Simulation summary

Nb<sub>3</sub>In in No. 65 by DFT-r2SCAN => DOS within ~0.2 eV of E<sub>F</sub> 0.904 states/eV per atom, free-carrier plasma energy averaged over all directions 5.762 eV, orientation-averaged ρλ product 8.225 10⁻¹⁶ Ω m², total energy with respect to the P4/mmm structure 74.55 meV/atom
RuRhPt<sub>2</sub> in No. 123 by BEEF-vdW (remark: without LO-TO splitting) => highest-frequency Γ mode without LO–TO splitting 200 cm⁻¹
LaYO<sub>3</sub> in No. 164, at p = 7.5 GPa by G0W0+BSE => RI at 589 nm (incl. excitons) 2.173
GeSb2Se4 in R-3m, at 1.5 GPa by DFT-HSE06 => computed energy band gap 0.21 eV
γ-CsPbI<sub>3</sub>, biaxial ε<sub>∥</sub> = -1%, (001) plane by DFT-HSE06 => first-shell Cs bond distance (max.) 4.341 Å, lattice strain perpendicular to the (001) planes 0.845 %
Gd2B in R-3m by PBEsol+U => cell volume per atom 24.6 Å^3/atom
SrNbO<sub>3</sub> in No. 167 by DFT-r2SCAN => cell volume per atom 13.1 Å^3/atom [experimental value: SrNbO3 (Pnma): volume 13.07 Å³/atom (diffraction)]
Sc<sub>3</sub>TiZn<sub>4</sub> in No. 123 by MACE-MPA-0 (machine-learned potential) => cell volume per atom 17.7 Å^3/atom